Simulation summary

trigonal CsSb3Te2 (P-3m1) / an independent-particle absorption spectrum (r2SCAN+rVV10, shifted to HSE06's gap) / birefringence (λ = 589 nm) 2.202 / refractive index at 589 nm 4.67 / calculated absorption onset relative to the band gap 0.00 eV
CsIF (I4/mmm) / DD-r2SCANH with spin-orbit coupling / calculated energy band gap 4.0 eV
L12 Ir3Ta (Pm-3m) / PET-MAD, in a cluster expansion on structures that the potential relaxed and DFT didn't / fraction of antisite defects at 1000 K (ML potential cluster expansion) 0.0 % / cluster-expansion ordering energy based on a machine-learned interatomic potential 365 meV per atom
rhombohedral BaSe2Y3Zn4 (R-3m) / DFT-r2SCAN / rms Fermi velocity 4.10 10⁵ m/s / middle plasma frequency divided by the lowest 1.9
hexagonal Al2C2Mg (P6_3/mmc) / DFT-r2SCAN / crystal density 2.92 g/cm^3 / formation energy with respect to competing phases 80 meV per atom / E_coh 4.93 eV atom⁻¹
orthorhombic ClCuHgS (Pmma) / r2SCAN+D4 / magnetic moment per atom 0.0 μB per atom
hexagonal RbS8W4 (P-6m2) / r2SCAN+rVV10 / magnetic moment per atom 0.0 μB per atom
cubic CaCoSn3 (Pm-3m) / DFT-r2SCAN / highest zone-centre vibrational wavenumber excluding the longitudinal-optical (LO) shift 251 cm-1 / lowest optic-mode frequency ω_opt,min -104 cm-1
orthorhombic HMoO5TlZn (Pnma) / r2SCAN+rVV10 / pressure derivative of the average refractive index (dn/dP) 20.20 10⁻³ per GPa / stress-optical constant C_max 10.33 per TPa / maximum acousto-optical figure of merit n⁶p²/(ρv³) for longitudinal sound waves 34.5 10⁻¹⁵ s³/kg / highest value of the Brillouin figure n⁷p²/(ρv) 811.2 10⁻⁹ m² s/kg
trigonal P2Se6Zn2 (P-31m) / r2SCAN+rVV10 / CBM effective mass 0.20 m_e
trigonal Cu3S2Te (P3m1) / DFT-r2SCAN / magnetic moment per atom 0.0 μB per atom
cubic AgBr4Li3 (Pm-3m) / r2SCAN+rVV10 / volume 22 A^3/atom
LiSr2AgAs2 (P-6m2) / DFT-HSE06 / calculated direct band gap 1.01 eV
Sr3W2O9 (C2/c) / DFT-r2SCAN / volume 13 A^3/atom
hexagonal Li2O2 (P-6m2) / DFT-r2SCAN (remark: without LO-TO splitting) / ω_max(Γ) 841 cm-1 [lab value: Li2O2 (P63/mmc): highest zone-centre phonon = 790 cm⁻¹ (powder, Raman)]
Pb2PoO3(TeO3) (P21) / HSE06 with spin-orbit coupling / valley splitting Δ_v of the valence band edge at the HSE06 level 68 meV / E_g^dir − E_g (HSE06+SOC) 0.36 eV